{"compound": "HfPb4Ge5", "space_group": "I-4", "method": "PET-OMat-S (machine-learned potential)", "G_Hill [GPa]": 11.25, "Young's modulus E in the Hill approximation [GPa]": 30.85, "second-order elastic constant C11 [GPa]": 51.65, "second-order elastic constant C12 [GPa]": 33.27, "second-order elastic constant C13 [GPa]": 34.52, "second-order elastic constant C33 [GPa]": 49.67}
{"compound": "iron metagermanate", "space_group": "C2/c, #15", "system": "under biaxial strain of +3% in the (001) plane, other dimensions fixed", "method": "PET-OMat-S (machine-learned potential)", "remark": "doubtful: it relaxed to a cell whose proportions differ from the given one's by over 8%", "ΔE vs. the undeformed cell [meV/atom]": 13.31, "average of the two in-plane principal stresses (tension taken as positive) [GPa]": 5.337}
{"compound": "AgGaSSe", "space_group": "P3m1", "method": "RPBE", "computed bandgap energy [eV]": 0.0, "experimental value": "AgGaSSe (alloy, I-42d): band gap = 2.33 eV (nanostructure, UV-vis absorption edge extrapolation)"}
{"compound": "AlCoBi2O6", "space_group": "Pmm2, #25", "system": "-1.6% equibiaxial strain in (001)", "method": "rev-vdW-DF2", "remark": "not the ground state", "maximum spin magnetic moment on a single atom [μB]": 2.815, "ΔE vs. the undeformed cell [meV/atom]": 5.576, "average of the two in-plane principal stresses (tension taken as positive) [GPa]": -4.290}
{"compound": "VMoS3Se", "space_group": "P3m1, #156", "system": "-3.6% equibiaxial strain in (0001)", "method": "DFT (LDA)", "average DOS within approximately ±0.2 eV of the Fermi level [states/eV per atom]": 0.514, "maximum spin magnetic moment on a single atom [μB]": 0.000}
{"compound": "Ge2Al2Te5", "space_group": "P-3m1, #164", "system": "under an applied pressure of 2 GPa", "method": "DFT (LDA)", "remark": "doubtful", "average DOS within approximately ±0.2 eV of the Fermi level [states/eV per atom]": 0.153}
{"compound": "V2O2Te", "space_group": "I41md, #109", "system": "under an applied pressure of 10 GPa", "method": "SCAN", "net magnetic moment μ [μB per atom]": 0.6}
{"compound": "Ru2ZrHfO8", "space_group": "C222, #21", "method": "DFT-PBEsol", "remark": "not the ground state", "calculated density [g/cm³]": 6.433, "average nearest-neighbor distance [Å]": 1.999, "cell length a [Å]": 5.517, "lattice constant b [Å]": 10.17, "c [Å]": 5.518, "Ru-site bond length averaged over the 6 nearest neighbours [Å]": 1.993}
{"compound": "CoCdO3", "space_group": "P4/mmm, #123", "method": "WC", "net magnetic moment μ [μB per atom]": 0.5}
{"compound": "SnSiGe2", "space_group": "P3m1, #156", "system": "P3m1 configuration, 17% heteroatomic pairs", "method": "DFT (LDA)", "remark": "doubtful: it includes the strain energy of another functional's geometry", "heat of formation [eV per atom]": 0.1}
{"compound": "CoPtFe2", "space_group": "Pmmm, #47", "method": "DFT-r2SCAN", "remark": "doubtful: it includes the strain energy of another functional's geometry", "heat of formation [eV per atom]": -0.1}
{"compound": "Sn4ZnCdO10", "space_group": "Amm2, #38", "system": "+2% equibiaxial strain in (010)", "method": "DFT-PBEsol", "ΔE vs. the undeformed cell [meV/atom]": 7.216, "average of the two in-plane principal stresses (tension taken as positive) [GPa]": 4.398}
{"compound": "3R-molybdenum diselenide", "method": "rev-vdW-DF2", "electron effective mass [m_0]": 0.60, "experimental value": "MoSe2 (P63/mmc): electron mass = 0.8 m_e (monolayer)"}
{"compound": "ZrPtSSe3", "space_group": "P3m1", "method": "PBE+D3(BJ)", "average DOS within approximately ±0.2 eV of the Fermi level [states/eV per atom]": 0.160}
{"compound": "ruthenium diselenide", "space_group": "Pnnm, #58", "system": "-2.4% [010] uniaxial strain", "method": "DFT-PBE", "computed direct band gap [eV]": 1.218}
{"compound": "GaAl2N3", "space_group": "P3m1", "method": "GW (G0W0 from PBE)", "computed bandgap energy [eV]": 4.1, "experimental value": "GaAl2N3 (alloy, P63mc): band gap = 4.87 eV (film, optical transmittance and reflectance)"}